Benchmark for Na2SO3 (P-3)

Cohesive energy. Calculations give 3.86 eV/atom with RPA, on the r²SCAN structure, 4.08 eV/atom with DFT-r2SCAN, 4.17 eV/atom with r²SCAN+rVV10, 4.03 eV/atom with diffusion Monte Carlo, on the r²SCAN structure and 4.07 eV/atom with AFQMC, on the r²SCAN structure. Experiment gives 2364 kJ/mol, or 4.0835 eV per atom (298 K).

Lattice constant a. Calculations give 5.473 Å with DFT-HSE06, 5.396 Å with HSE06+D3, 5.436 Å with r²SCANh, 5.474 Å with optB88-vdW, 5.421 Å with HSEsol, 5.361 Å with DFT (LDA), 5.536 Å with vdW-DF2, 5.535 Å with DFT-PBE, 5.479 Å with rVV10, 5.45 Å with DFT-r2SCAN, 5.416 Å with LAK, 5.564 Å with BLYP, 5.466 Å with DFT-PBEsol and 5.47 Å with PBE0. In the lab it is 5.45 Å (G3_2).

Density. Calculations give 2.74 g/cm³ with r²SCAN+U+rVV10, 2.69 g/cm³ with DFT-r2SCAN, 2.74 g/cm³ with r²SCAN+rVV10, 2.62 g/cm³ with DFT-HSE06, 2.65 g/cm³ with optB86b-vdW and 2.79 g/cm³ with HSE06+D3. Measurements give 2.633 g/cm³, 2.63 g/cm³ (288 to 298 K) and 2.6 g/cm³.

Lattice constant c. Calculations give 6.067 Å with optB88-vdW, 6.248 Å with DFT-PBE, 6.179 Å with vdW-DF2, 6.109 Å with DFT-PBEsol, 6.141 Å with PBE0, 6.066 Å with MS2, 6.217 Å with AM05, 6.159 Å with revTPSS, 5.91 Å with DFT (LDA), 6.053 Å with DFT-r2SCAN, 6.224 Å with BEEF-vdW, 6.089 Å with rVV10, 6.093 Å with rev-vdW-DF2 and 6.15 Å with DFT-HSE06. In the lab it is 6.133 Å, 6.165 Å, 6.14 Å (G3_2) and 6.13 Å (G3_2).

Volume. Calculations give 14.15 Å³/atom with BLYP, 12.66 Å³/atom with r²SCAN+D3, 12.98 Å³/atom with DFT-r2SCAN, 13.17 Å³/atom with DFT-PBEsol, 13.81 Å³/atom with DFT-PBE, 12.26 Å³/atom with DFT (LDA), 13.19 Å³/atom with rVV10, 13.26 Å³/atom with PBE0, 13.81 Å³/atom with BEEF-vdW, 12.75 Å³/atom with r²SCAN0, 13.46 Å³/atom with revTPSS, 13.16 Å³/atom with optB86b-vdW, 12.8 Å³/atom with r²SCAN+D4 and 13.29 Å³/atom with DFT-HSE06. Experiment gives 13.10 Å³/atom (diffraction).

Formation energy. Calculations give -1.746 eV/atom with vdW-DF-cx, -1.879 eV/atom with r²SCAN+U+rVV10, -1.786 eV/atom with optB86b-vdW, -1.712 eV/atom with DFT-HSE06, -1.731 eV/atom with DFT-PBEsol, -1.542 eV/atom with revPBE, -1.93 eV/atom with DFT (LDA), -1.662 eV/atom with DFT-PBE, -1.775 eV/atom with rVV10, -1.85 eV/atom with RPA, on the r²SCAN structure, -1.824 eV/atom with PET-OMATPES (a learned potential that was trained on r²SCAN), at its own relaxed structure and not DFT's, -1.813 eV/atom with DFT-r2SCAN, -1.72 eV/atom with PBE0 and -1.619 eV/atom with MACE-MPA-0 (a learned potential that was trained on PBE), at its own relaxed structure and not DFT's. In the lab it is -1100.8 kJ/mol, or -1.9015 eV/atom (formation enthalpy, 298 K) and -1090 kJ/mol, or -1.883 eV/atom (formation enthalpy, trigonal, 298 K).